First-principles data

- 4H-SZn (P6$_3$mc), +0.75% biaxial strain in the (0001) plane: PBEsol (remark: without LO-TO splitting) ω$_{max}$(Γ) 335 cm⁻¹; vs expt.: unstrained SZn (F-43m): highest zone-centre phonon = 277 cm⁻¹ (Raman scattering at room temperature)